First-principles data

## KO3Br in R3m, +1.2% biaxial strain in the (0001) plane
r2SCAN meta-GGA results
calculated E$_{gap}$: 4.1 eV

## ScNi in Pm$\bar{3}$m, no. 221, external pressure of 8 GPa
LDA (VWN) results
calculated E$_{gap}$: 0.0 eV

## InGaN2 in P3m1, on the lattice of InAlN2
GGA-PBE results
calculated E$_{gap}$: 0.4 eV
lab value: In0.5Ga0.5N (alloy, wurtzite, P63mc): band gap 1.75 eV (film, 295 K, optical absorption)

## Rb$_2$PtC$_2$ in P$\bar{3}$m1, no. 164, fixed Cs$_2$PtC$_2$ cell
HSE06 hybrid DFT results
calculated E$_{gap}$: 1.6 eV

## C40 chromium disilicide in P6$_2$22, no. 180
DFT-LDA results
calculated E$_{gap}$: 0.3 eV
lab value: band gap 0.3 eV (approximate)

## rutile stannic oxide, (001) biaxial strain, ε = +3%
AM05 results
calculated E$_{gap}$: 0.8 eV
lab value: unstrained SnO2 (tetragonal, P42/mnm): band gap 3.6 eV

## SrCP$_2$ in R$\bar{3}$m, no. 166
r2SCAN meta-GGA results
calculated E$_{gap}$: 1.2 eV

## zinc blende ZnSe, external pressure of 1 GPa
AM05 results
calculated E$_{gap}$: 1.4 eV
lab value: ZnSe (F-43m): band gap 2.7 eV (p-type)

## ε-Ti2N in P42/mnm, +2.4% uniaxial strain along [110]
GGA-PBE results
calculated E$_{gap}$: 0.0 eV

## RbLaO$_2$ in R$\bar{3}$m, no. 166, external pressure of 2.5 GPa
DFT-LDA results
calculated E$_{gap}$: 3.0 eV

## cubic disodium sulfide, external pressure of 2 GPa
B3LYP results
calculated E$_{gap}$: 4.2 eV

## SrCaO$_2$ in P4/mmm, no. 123
GGA-PBEsol results
calculated E$_{gap}$: 3.2 eV

## cubic calcium difluoride
r2SCANh results
calculated E$_{gap}$: 9.1 eV
lab value: band gap 11.92 eV

## SrPbW$_2$O$_8$ in I$\bar{4}$, no. 82
r2SCAN meta-GGA results
calculated E$_{gap}$: 3.7 eV

## beta-dimagnesium silicide
GW (G0W0 from LDA) results
calculated E$_{gap}$: 0.6 eV
lab value: band gap 0.77 eV (antifluorite, 0 K, indirect)

## cubic caesium silver antimony chloride
optB88-vdW results
calculated E$_{gap}$: 1.3 eV